First-principles data

With GGA-PBE, we obtain for wurtzite-stannite CZGS a volume per atom of 19.1 A^3/atom.

With GGA-PBE, we obtain for rhombohedral CsTl4Br5 (R-3m) a volume per atom of 36.1 A^3/atom.

With r2SCAN+U, we obtain for Na2FeAuF6 (I4/mmm) a volume per atom of 16.3 A^3/atom.

Calculations on double perovskite NaLa2IrO6 with r²SCAN yield a volume per atom of 13.4 A^3/atom. In the lab, it shows a volume of 13.35 Å³/atom (diffraction).

With r²SCAN, we obtain for orthorhombic CeTa3O9 (Pmmm) a volume per atom of 14.0 A^3/atom. In experiments on CeTa3O9 (C2/m), the volume is 12.00 Å³/atom (diffraction).

Calculations on Ru3Pd (P63/mmc) with r²SCAN yield a volume per atom of 13.9 A^3/atom.

Calculations on orthorhombic KHgVO4 (Cmcm) with r²SCAN yield a volume per atom of 16.6 A^3/atom.

Calculations on orthorhombic Sc6FeCo (Amm2) with GGA-PBEsol yield a volume per atom of 19.4 A^3/atom.